Simulation summary

- NbSe2 (Pa-3): GFN1-xTB (tight binding) cell volume per atom 19.4 A^3/atom [lab value: NbSe2 (P-6m2): volume = 22.24 Å³/atom (diffraction)]
- Zr4Ir2Co (R-3m, no. 166), at 4 GPa: CHGNet 0.3.0 (machine-learned potential) cell volume per atom 19.1 A^3/atom
- Au5Cu3 (P4/mmm, no. 123): HSEsol cell volume per atom 14.9 A^3/atom
- CaInVF6 (P312, no. 149): DFT-r2SCAN cell volume per atom 17.6 A^3/atom
- PtSeO4 (Cmcm, no. 63): PBEsol+U cell volume per atom 11.7 A^3/atom
- Sn2Ge5Si (Pmm2, no. 25): DFT-PBEsol cell volume per atom 25.3 A^3/atom
- Cd2Sn2ZnSe5 (R3m, no. 160), at 3 GPa: PET-MAD-S 1.6 (machine-learned potential) cell volume per atom 22.7 A^3/atom
- Ir2Pt2Ni3Al7 (P4/mmm, no. 123): DFT-HSE06 cell volume per atom 13.0 A^3/atom
- Ba2CuSi2O7 (P-42_1m, no. 113), at 2 GPa: DFT-HSE06 cell volume per atom 15.0 A^3/atom [lab value: Ba2CuSi2O7 (P-421m) at ambient pressure: volume = 15.19 Å³/atom (diffraction)]
- cubic TiS2, -0.8% uniaxial strain along [001]: GFN1-xTB (tight binding) cell volume per atom 18.7 A^3/atom [lab value: unstrained TiS2 (C2/m): volume = 39.12 Å³/atom (diffraction)]
- WO3 (Pbcn, no. 60), at 12 GPa: DFT-PBEsol cell volume per atom 11.7 A^3/atom [lab value: WO3 (P21/c) at ambient pressure: volume = 13.22 Å³/atom (diffraction)]
- Ru2RhNi2Ga5 (R-3m): DFT-PBEsol cell volume per atom 12.9 A^3/atom
- Chevrel-phase Mo3Te4, -2% uniaxial strain along [0001]: PET-MAD-S 1.6 (machine-learned potential) cell volume per atom 26.2 A^3/atom [lab value: unstrained Mo3Te4 (R-3): volume = 24.94 Å³/atom (293 K, diffraction)]
- PbSnS2 (Amm2, no. 38): DFT (LDA) cell volume per atom 23.3 A^3/atom
- PbHg2SeTe2 (P3m1): DFT-PBEsol cell volume per atom 35.7 A^3/atom
- Ti8Ni (I4/mmm), at 12 GPa: GFN1-xTB (tight binding) cell volume per atom 15.8 A^3/atom
- Zr8MnNi (C2/m, no. 12), +1.5% uniaxial strain along [010]: DFT-PBEsol cell volume per atom 19.7 A^3/atom
- Ti3Ga4 (Immm, no. 71), +2% uniaxial strain along [100]: DFT-PBEsol cell volume per atom 15.6 A^3/atom
- C17H22B10 (P-1), at 1.5 GPa: HSE06+D3(BJ) cell volume per atom 8.2 A^3/atom [lab value: C17H22B10 (P-1) at ambient pressure: volume = 9.63 Å³/atom (293 K, diffraction)]
- Pd2AlPb3 (Fmm2, no. 42): PET-OMAD-S (machine-learned potential) cell volume per atom 21.3 A^3/atom
- fcc Cu, -1.5% uniaxial strain along [001]: GFN1-xTB (tight binding) cell volume per atom 13.9 A^3/atom [lab value: unstrained Cu (Fm-3m): volume = 11.60 Å³/atom (diffraction)]
- MnRhCoAl (P4_2/mmc, no. 131): MACE-MPA-0 (machine-learned potential) cell volume per atom 13.0 A^3/atom
- NaGeP (P6_3mc, no. 186): DFT-r2SCAN cell volume per atom 21.5 A^3/atom
- Sr2HgSn (P4/mmm), P4/mmm order with 67% unlike pairs: DFT-r2SCAN cell volume per atom 32.6 A^3/atom